Computed values

According to r2SCAN+rVV10, NiO (Fm-3m) (remark: doubtful) has a volume of 9.1 Å³/atom. Experiment gives it a volume of 9.08 Å³/atom (diffraction). According to WC, Ni<sub>5</sub>Cu<sub>3</sub> (R-3m) (remark: doubtful) has a spin polarisation near the Fermi level of -47.44 %. At the PBEsol level, WO<sub>2</sub> (tungsten dioxide) (Pbca) shows a reflectance at 589 nm of 29.80 %, a refractive index at 589 nm of 2.777, an extinction coefficient at 589 nm of 1.248, a refractive index at 193 nm of 1.756 and an extinction coefficient at 193 nm of 0.945. According to PBEsol, TaNbW<sub>6</sub> (Cmmm) has a shear modulus (Hill average) of 134.5 GPa, a Young's modulus (Hill average) of 349.7 GPa, a Poisson's ratio (Hill average) of 0.300, a longitudinal speed of sound in a polycrystal of 5.141 km/s, a transverse speed of sound in a polycrystal of 2.750 km/s and an elastic Debye temperature of 362.4 K. According to OFR2, Ni3Fe (I4/mmm) (on the lattice of Ni3Sn) has a magnetic moment of 1.24 μB/atom. In the lab, unstrained Fe0.25Ni0.75 (Pm-3m) shows a saturation moment per atom of 1.22 μB (single crystal, 300 K, atomically ordered, volume magnetization). According to MACE-MPA-0 (machine-learned potential), CrFe<sub>2</sub>S<sub>4</sub> (Cm) has a formation energy of -0.47 eV/atom. At the PBEsol level, CsCl-type IrAl ([001] axis strained by +1.5%, remaining dimensions unchanged) shows an energy relative to the unstrained cell of 3.353 meV/atom and a uniaxial stress, positive in tension of 4.622 GPa. According to vdW-DF-cx, NaLa<sub>2</sub>TlSe<sub>4</sub> (P2/m) has a hole mass (harmonic mean over directions) of 0.358 m_e.